Computed values

lanthanum hexaboride (space group Pm-3m), +3% axial strain in the [001] direction by PBEsol+SOC -> average DOS within approximately ±0.2 eV of the Fermi level 0.135 states/eV per atom
TiSi3C4 (space group P-4m2) by DFT (LDA) (remark: doubtful: it includes the strain energy of another functional's geometry) -> formation enthalpy -0.1 eV atom⁻¹
B2 ScCd by AM05 -> atomic volume 21 Å3/atom
fcc elemental silver, applied [110]–[001] shear of +1.5% by SCC-DFTB (tight binding) -> average DOS within approximately ±0.2 eV of the Fermi level 0.337 states/eV per atom, mean magnitude of the group velocity on the Fermi surface 11.65 10⁵ m/s, E_strain -0.069 meV/atom, shear component of the stress tensor 0.099 GPa
layered LiRhO2 by PW91 (remark: without LO-TO splitting) -> top zone-centre optical mode 485 cm-1
fcc La (space group Fm-3m) by DFT-PBEsol (remark: doubtful) -> electrical resistivity at 300 K 92 μΩ·cm [lab value: resistivity = 65 μΩ cm (fcc, 273.15 K, ideal resistivity, impurity part subtracted)]
HfSiC2 (space group P3m1), (0001)-plane biaxial strain: -1.6% by revPBE -> me* 0.41 m₀
Ti3Ni2 (space group P-3m1), at the lattice parameters of Al3Ni2 by DFT-PBEsol -> average nearest-neighbor distance 2.416 angstrom, average Ti-site bond length (first coordination sphere) 2.605 angstrom
fcc Ca (space group Fm-3m) by DFT (LDA) -> average DOS within approximately ±0.2 eV of the Fermi level 1.204 states/eV per atom, mean magnitude of the group velocity on the Fermi surface 3.366 10⁵ m/s, Drude ħω_p (rms average over x, y and z) 3.603 eV, (ρλ)_avg over directions 12.13 10⁻¹⁶ Ω m²
In2ScN3 (space group P-3m1) by DFT-PBE (remark: without LO-TO splitting) -> top zone-centre optical mode 569 cm-1
Ga3N2As (space group I-4m2) by DFT-PBEsol -> density ρ 5.938 g/cc, average nearest-neighbor distance 2.067 angstrom, lattice parameter a 3.464 angstrom, c-axis length 14.55 angstrom, average N-site bond length (4 nearest neighbors) 2.012 angstrom
TiVGe2 (space group P4/mmm) by DFT-PBEsol -> density ρ 6.342 g/cc, average nearest-neighbor distance 2.516 angstrom, lattice parameter a 3.564 angstrom, c-axis length 5.031 angstrom, average Ge-site bond length (6 nearest neighbors) 2.519 angstrom
LiBC (space group P63/mmc), at 3 GPa by DFT-PBEsol (remark: doubtful) -> c-axis lattice thermal conductivity at 300 K 25.53 W/(m K)
rock salt barium monoxide by DFT-PBEsol -> atomic volume 21 Å3/atom
B2 AuLu by DFT (r2SCAN) -> EPC constant λ 0.491, average distance an electron travels between collisions at 300 K 6.265 nm
Al4SbAs3 (space group P-43m) by MS2 (remark: doubtful: it includes the strain energy of another functional's geometry) -> formation enthalpy -0.5 eV atom⁻¹
TiMoC (space group R3m), at the lattice parameters of WMoC by DFT-PBEsol -> average nearest-neighbor distance 2.081 angstrom, average Ti-site bond length (3 nearest neighbors) 2.080 angstrom
Al2PSb (space group P-4m2) by LAK -> atomic volume 25 Å3/atom
L12 AuCu3 (space group Pm-3m) by LAK -> average DOS within approximately ±0.4 eV of the Fermi level 0.260 states/eV per atom
cesium peroxide (space group Immm), (001)-plane biaxial strain: +2.4% by DFT (r2SCAN) -> calculated VBM–CBM gap 2.0 eV
CuAl3 (space group I4/mmm) by DFT (LDA) -> average DOS within approximately ±0.2 eV of the Fermi level 0.336 states/eV per atom, mean magnitude of the group velocity on the Fermi surface 12.79 10⁵ m/s
NiAs-type AuSn, (11-20)-plane biaxial strain: +1% by DFT-PBE -> atomic volume 24 Å3/atom [lab value: unstrained AuSn (P63/mmc): volume = 22.35 Å³/atom (diffraction)]
rock-salt CaS (space group Fm-3m), at 2 GPa by DFT-PBEsol -> lattice parameter a 5.582 angstrom, density ρ 2.755 g/cc, average nearest-neighbor distance 2.791 angstrom, distance from calcium to the closest atom in its first coordination shell 2.791 angstrom, maximum first-shell Ca–neighbour separation r_max 2.791 angstrom, volumetric strain -3.007 % [lab value: CaS (cF8, Fm-3m) at ambient pressure: a = 5.68 Å; CaS (rock salt, Fm-3m) at ambient pressure: density = 2.602 g/cm³ (298 K, X-ray density)]
zinc blende gallium(III) arsenide (space group F-43m) by RPBE+D3 -> atomic volume 24 Å3/atom [lab value: volume = 22.59 Å³/atom (diffraction)]
AlGaSb2 (space group P-4m2) by revPBE+D3(BJ) -> E_mix (ref. GaSb and AlSb, both F-43m) 2.607 meV/atom
matlockite-type BaFCl by DFT-PBEsol -> hole effective mass mh* harmonically averaged over directions 1.445 m₀
cubic zinc telluride by revPBE+D3(BJ) -> atomic volume 28 Å3/atom [lab value: volume = 28.22 Å³/atom (diffraction)]
NbW2 (space group P-3m1) by DFT-PBEsol -> calculated VBM–CBM gap 0.0 eV
HfTi3N2 (space group Amm2) by DFT (r2SCAN) -> atomic volume 13 Å3/atom
Al (space group Fm-3m), at 12 GPa by DFT-PBEsol -> average DOS within approximately ±0.2 eV of the Fermi level 0.355 states/eV per atom, mean magnitude of the group velocity on the Fermi surface 14.62 10⁵ m/s, Drude ħω_p (rms average over x, y and z) 12.35 eV, (ρλ)_avg over directions 5.148 10⁻¹⁶ Ω m² [lab value: Al (Fm-3m) at ambient pressure: plasma energy = 14.98 eV, product of resistivity and mean free path = 7.6 10⁻¹⁶ Ω m² (single crystal, by Fuchs' model, residual resistivity against thickness)]
lithium arsenide (space group P6_3/mmc) by mBJ -> calculated minimum vertical band gap 2.633 eV
VMo2B6 (space group R-3m) by PET-OMAD-S (machine-learned potential) -> Debye characteristic temperature from elastic data 849.1 K